First-principles data

According to GW (G0W0@HSE06), the Mn(Ti) defect in Ruddlesden–Popper Sr3Ti2O7 (sublattice concentration 1/8) has a calculated widest band gap in the vicinity of the Fermi level of 3.592 eV and a calculated gap between the highest occupied and lowest unoccupied levels of 3.592 eV. In experiments on undoped Sr3Ti2O7 (I4/mmm), the band gap is 3.22 eV (powder, photoelectrochemical photocurrent spectrum).

At the PET-OMat-S (machine-learned potential) level, ZrIr2 (Fd-3m) shows a formation energy from the elements of -0.70 eV/atom.

At the HSE06 level, the neutral Se(i) defect in Cd3Zn3TeS3Se2 (Cm) (36-atom cell, chemical potentials of the pure elements) (remark: doubtful: it includes the strain energy of another functional's geometry) shows an energy of formation of 1.83 eV.

At the HSE03 level, the Mn(Ir) defect (10-fold site) in ZrIrSn (P-62c) (sublattice concentration 1/12) shows an electronic density of states near the Fermi level (within about 0.4 eV) of 0.320 states/eV per atom.

According to LDA, the (100) face of Y2InSn2 (P4/mbm) (slab thickness = 3.9 Å) (remark: doubtful) has an electronic density of states near the Fermi level (within about 0.2 eV) of 0.956 states/eV per atom.

At the PBEsol level, a film with its surfaces parallel to the (101) planes of Sc3PdGa2 (~9 Å thick ({310} of the parent cubic lattice)) shows an electronic density of states near the Fermi level (within about 0.2 eV) of 0.786 states/eV per atom.

According to LDA, a sheet of Hf2Ti2Se5Te3 (Pm) (1 layer) has an electronic density of states near the Fermi level (within about 0.2 eV) of 0.346 states/eV per atom.

At the HSE12s level, the B(O) defect in anti-ThCr2Si2-type La2BiO2 (25% B-doped) shows an electronic density of states near the Fermi level (within about 0.4 eV) of 0.206 states/eV per atom.

At the PET-MAD-S 1.6 (machine-learned potential) level, Y2PdGe (P21/m) shows a bulk modulus of 83 GPa.

At the HSE06 level, the Bi(Hg) defect in AgHg2GaSe4 (I-42m) (sublattice concentration 1/8) shows a calculated widest band gap in the vicinity of the Fermi level of 0.854 eV and a calculated gap between the highest occupied and lowest unoccupied levels of 0.000 eV.

At the HSE06 level, the (001) face of IrNiO4 (P2/c) (slab thickness = 10.0 Å) shows a net spin moment of 0.17 Bohr magnetons per atom.

According to PET-OMAD-S (machine-learned potential), a neutral La interstitial in Mg4La3 (I4/mmm) (35-atom cell, La-rich) has an energy of formation of 1.11 eV.

At the MACE-MPA-0 (machine-learned potential) level, Si substituting for As in Zr4SnC2As (P-6m2) (1 in 4) shows a substitutional energy of 1.11 eV.

At the r²SCAN+SOC level, the neutral Zr(Hf) defect in Hf3ZrN (Pm-3m) (supercell size: 35 atoms) shows an electronic density of states near the Fermi level (within about 0.4 eV) of 0.790 states/eV per atom.

According to vdW-DF-cx, the neutral V(Se) defect in Hf4AlC2Se (P-6m2) (32-atom cell, chemical potentials of the pure elements) (remark: doubtful: it includes the strain energy of another functional's geometry) has an energy of formation of 3.89 eV.

According to r²SCAN, SmRh2B2C (I4/mmm) has a volume per atom of 12.5 Å3/atom.

At the r²SCAN level, the neutral Cu(Al) defect (next to 6 Al, 3 Co and 3 Cu) in CoCuAl4 (P3m1) (supercell size: 24 atoms) (remark: doubtful) shows a cell spin magnetic moment of 3.518 μB.

At the HSE06 level, Sc4Ta2B3C (P1) shows a formation energy from the elements of -0.39 eV/atom.

According to LDA, the (100) face of Pd4AuSn (C2/m) (slab thickness = 12.5 Å) has a vacuum work function of 4.76 eV.

At the r²SCAN level, the (010) surface of Pu2Pt (Pnma) (8.2 Å film) shows an electronic density of states near the Fermi level (within about 0.2 eV) of 1.906 states/eV per atom, a near-EF spin polarization of 67.69 % and a largest local spin magnetic moment μ_spin of 5.577 μB.

According to r²SCAN+SOC, Ca substituting for Ba in BaLaZn4 (P6/mmm) (11.1% Ca) has an electronic density of states near the Fermi level (within about 0.4 eV) of 0.691 states/eV per atom.

According to r²SCAN+D3(BJ)-ATM, the (100) face of SrLaGaO4 (I4mm) (slab thickness = 9.6 Å) (remark: doubtful: it includes the strain energy of another functional's geometry) has an E_surf of 1.40 J m⁻².

At the r²SCAN+D3(BJ) level, the Se(P) defect (site 1 of 6) in ordered In0.5Al0.5P (Cm) (sublattice concentration 1/18) (remark: doubtful) shows a substitutional energy of 0.53 eV.

According to r²SCAN, the neutral V(Br) defect in YInSnBr6 (P312) (27-atom cell, chemical potentials of the pure elements) has an energy of formation of 3.23 eV.